DFT results

1. Ba1 Bi1 F6 (R-3m, rhombohedral), at p = 2 GPa: M11-L calculated band gap 0.0 eV
2. AgI3 (R-3m), at 6 GPa: PBEsol calculated band gap 0.0 eV
3. Pb4SbAsBr2 (I-4m2), +3% biaxial strain in the (001) plane: HSE06 (remark: doubtful: the gap is so narrow that the bands may be crossed or inverted) calculated band gap 0.1 eV
4. Al1 Mg2 Zn1 (P4mm, tetragonal): r2SCAN+D4 calculated band gap 0.0 eV
5. CsLaCdS3 (Cmcm): CAM-B3LYP calculated band gap 6.6 eV
6. F5 Na1 (I4_1/amd, tetragonal), at p = 20 GPa: revTPSS calculated band gap 1.0 eV
7. Hf1 S1 Se5 Sn2 (P3m1, trigonal): HSE06+D3 calculated band gap 1.4 eV
8. In7GaSe5S3 (P3m1), at 4.5 GPa: HLE17 calculated band gap 1.0 eV
9. Au2 Bi2 Cu3 Ni1 (Amm2, orthorhombic): LDA calculated band gap 0.0 eV
10. Al5 C3 N1 (P6_3mc, hexagonal): r2SCANh calculated band gap 1.7 eV; vs lab value: Al5 C3 N1 (alloy, P63/mmc): band gap = 2.2 eV
11. tetragonal pentatungsten trisilicide, at p = 12 GPa: HSE06 calculated band gap 0.0 eV; vs lab value: W5Si3 (I4/mcm) at ambient pressure: band gap = 0 eV (a metal, no gap)
12. Hf1 Ru1 Si1 (P-62m, hexagonal): N12-SX calculated band gap 0.0 eV
13. Sb1 Se4 Te1 (C2, monoclinic): r2SCAN+D3(BJ) calculated band gap 0.0 eV
14. Cu2 Ga2 S1 Te3 (P1, triclinic): LDA calculated band gap 0.2 eV
15. Bi2 Fe1 O6 Pb1 (R3, rhombohedral), ordered R3 structure with 100% unlike-atom pairs: HSE06 calculated band gap 0.8 eV
16. Ag1 Sb1 Se1 (Pnma, orthorhombic), uniaxial strain ∥ [001]: +1.6%: LAK calculated band gap 0.4 eV
17. C4H8N10O8 (P-1), at 3 GPa: LDA calculated band gap 2.3 eV
18. C3NH5Br, freestanding sheet: PBEsol calculated band gap 4.0 eV
19. Cu2HgGeS3Se (Cm): PBE0-1/3 calculated band gap 2.4 eV
20. TiP (titanium monophosphide) (Fm-3m, cubic): BLYP calculated band gap 0.0 eV
21. P1 S1 Y1 Zn1 (R-3m, rhombohedral): PBE0 calculated band gap 2.5 eV
22. Al1 Ga3 N3 Sb1 (Pm, monoclinic): optB88-vdW calculated band gap 0.0 eV
23. As4 Ir1 Rh3 Zr4 (P-43m, cubic): r2SCANh calculated band gap 1.8 eV
24. Ba3 Hf1 Nb2 O9 (P-3m1, trigonal): HSE06 calculated band gap 0.0 eV